Calculated properties

We ran r2SCAN+rVV10 on barium aluminum sulfide (Ba$_2$AlS$_4$) (space group P$\bar{1}$, no. 2) and found that its average Bader charge of Ba is 1.49 e, its average Bader charge of Al is 2.34 e and its average Bader charge of S is -1.33 e.
When C$_{11}$H$_{12}$F$_2$N$_4$O$_3$ (space group P2$_1$, no. 4) is calculated with r2SCAN with spin–orbit coupling, the valence-band spin splitting is 0.00 meV and the spin splitting Δ$_{CB}$ is 0.00 meV.
We ran r2SCAN meta-GGA on MgPd$_4$Cu$_3$ intermetallic (space group P4/mmm, no. 123) and found that its Drude plasma energy ħΩ_p is 5.74 eV, its r.m.s. Fermi speed is 8.85 ×10⁵ m/s, its product of electrical resistivity ρ and carrier mean free path λ is 13.4 ×10⁻¹⁶ Ω m², its lowest Drude plasma frequency is 5.56 eV, its ω$_p$,max is 5.83 eV and its product of bulk resistivity and mean free path (ρ$_{0λ}$) along the optimal axis is 13.1 ×10⁻¹⁶ Ω m².
We ran r2SCAN meta-GGA on Na2PbO2 (space group Pbcn) and found that its elastic shear modulus is 15.7 GPa, its modulus of elasticity is 40.7 GPa, its Poisson's ratio ν is 0.30, its ρ is 5.49 g/cm^3, its incompressibility K is 31.1 GPa and its universal anisotropy is 2.7.
We ran r2SCAN meta-GGA on La$_2$AuSn$_3$ intermetallic (space group Fmmm, no. 69) and found that its real part ε$_1$ of the complex permittivity for 633 nm light is -1.2 and its ε$_2$ at 633 nm is 17.
When EuLi$_2$O$_4$Si (space group P3$_1$21, no. 152) is calculated with r2SCAN meta-GGA, the K/μ is 1.60, the P-wave velocity V$_P$ is 6.14 km/s, the v$_t$ is 3.58 km/s, the average sound velocity is 3.97 km/s, the Debye temperature is 528 K and the minimal lattice thermal conductivity (k$_{min}$) is 1.5 W/m·K.
When Al(C4O4)(OH)·3H2O (space group P-1) is calculated with r2SCAN+rVV10, the bulk elastic modulus is 32 GPa.
We ran r2SCAN shifted to the HSE06 gap on sodium terbium scandium selenide (Na$_2$TbScSe$_4$) (space group P2/m, no. 10) (remark: 4f levels left out) and found that its calculated E$_{onset}$ − E$_g$ is 0.75 eV, its photon energy hν at the 10 per micron onset of direct absorption is 3.29 eV, its 589 nm absorption coefficient due to k-conserving transitions is 0.00 per μm and its maximum theoretical PV efficiency for a 0.5-micrometer-thick absorber (direct absorption only) is 4.8 %.
When cadmium selenide (CdSe) (space group P6$_3$mc, no. 186) is calculated with r2SCAN+rVV10 shifted to the HSE06 gap, the n$_{⊥c}$ (λ = 589 nm) is 2.67 and the index of refraction for c-polarized light (589 nm) is 2.68. When CdSe (hexagonal, 6mm, P63mc) is measured, the refractive index is 2.452 (single crystal, at 10000 nm, along c). When CdSe (wurtzite, P63mc) is measured, the refractive index is 2.5 (at 1400 nm, in the basal plane, 300 K).
When Ni(SO4)2 (space group R3) is calculated with r2SCAN+U, the avg. Bader vol. (Ni) is 8.7 Å^3, the avg. Bader vol. (S) is 3.5 Å^3 and the avg. Bader vol. (O) is 15.7 Å^3.
We ran r2SCAN+U on SrMnO(BO3) (space group Pnma) and found that its opposite-spin valence band edge below the VBM is 1.32 eV and its energy of the other spin channel's band edge above the conduction band minimum is 1.10 eV.
We ran r2SCAN meta-GGA on titanium silicide (Ti$_3$Si) (space group I4/mmm, no. 139) and found that its elastic shear modulus is 74.9 GPa, its modulus of elasticity is 190 GPa, its Poisson's ratio ν is 0.27, its ρ is 4.56 g/cm^3, its incompressibility K is 138 GPa and its universal anisotropy is 2.0.
When YScAu2Ga2 (space group P-3m1) is calculated with r2SCAN meta-GGA, the average Bader charge of Y is 1.80 e, the average Bader charge of Sc is 1.61 e, the average Bader charge of Au is -1.62 e and the average Bader charge of Ga is -0.09 e.
We ran HSE06 hybrid DFT on C$_{10}$H$_4$N$_4$S$_4$ (space group P2$_1$/c, no. 14) and found that its calculated energy band gap is 2.21 eV. In experiments on it, the optical gap is 2.61 eV (powder, diffuse reflectance).
We ran HSE06 hybrid DFT on AgF$_4$H$_3$ (space group R$\bar{3}$c, no. 167) and found that its calculated energy band gap is 4.75 eV.
We ran r2SCAN meta-GGA on CoPt (space group Cm) and found that its avg. Bader vol. (Co) is 10.2 Å^3 and its avg. Bader vol. (Pt) is 16.4 Å^3.
When CaAg$_2$ZnIn intermetallic (space group Imm2, no. 44) is calculated with r2SCAN meta-GGA, the worst-axis ρ$_{0λ}$ is 13.1 ×10⁻¹⁶ Ω m².
We ran r2SCAN meta-GGA on IrN$_6$Na$_3$O$_{12}$ (space group R$\bar{3}$m, no. 166) and found that its occupation n_5d per Ir atom is 7.4, its normalized first moment of the occupied Ir 5d projected density of states about the VBM is -2.15 eV, its occupation n_2p per N atom is 2.6, its normalized first moment of the occupied N 2p projected density of states about the VBM is -7.27 eV, its occupation n_2p per O atom is 4.5 and its normalized first moment of the occupied O 2p projected density of states about the VBM is -3.48 eV.
We ran r2SCAN+U on MgIn6WO12 (space group P-1) and found that its avg. Bader vol. (Mg) is 4.4 Å^3, its avg. Bader vol. (In) is 12.4 Å^3, its avg. Bader vol. (W) is 11.5 Å^3 and its avg. Bader vol. (O) is 13.5 Å^3.
When cesium rubidium barium bromide (Cs$_3$Rb$_2$BaBr$_6$) (space group C2/m, no. 12) is calculated with r2SCAN+rVV10, the E$_{form}$ is -1.94 eV atom⁻¹.
When AgBr$_2$ClCs$_4$ (space group P2/m, no. 10) is calculated with r2SCAN+rVV10, the effective electron mass m*$_e$ (∥ [101]) is 0.47 m_0, the electron effective mass along [010] is 0.56 m_0 and the effective electron mass m*$_e$ (∥ [10$\bar{1}$]) is 2.1 m_0.
When cesium potassium plutonium fluoride (Cs$_3$K$_2$PuF$_9$) (space group P$\bar{3}$m1, no. 164) is calculated with r2SCAN meta-GGA, the energy separation to the next valence band of the same spin is 0.25 eV and the absolute energy difference between the majority- and minority-spin VBMs is 0.82 eV.
When yttrium copper germanide (Y$_2$Cu$_2$Ge$_3$) (space group Cmcm, no. 63) is calculated with r2SCAN meta-GGA, the unscreened intraband plasma energy is 2.92 eV, the lowest of the three principal unscreened plasma energies is 1.95 eV, the energy of the lowest plasmon mode is 15.60 eV, the solar absorptivity of the opaque material is 48 %, the T$_{lum}$ (film thickness 10 nm) is 21 % and the hyperbolic bandwidth is 0.00 eV.
We ran r2SCAN meta-GGA on SrPd$_2$GaSn intermetallic (space group P4/nmm, no. 129) and found that its density of electronic states at ε$_F$ is 0.54 per eV per atom.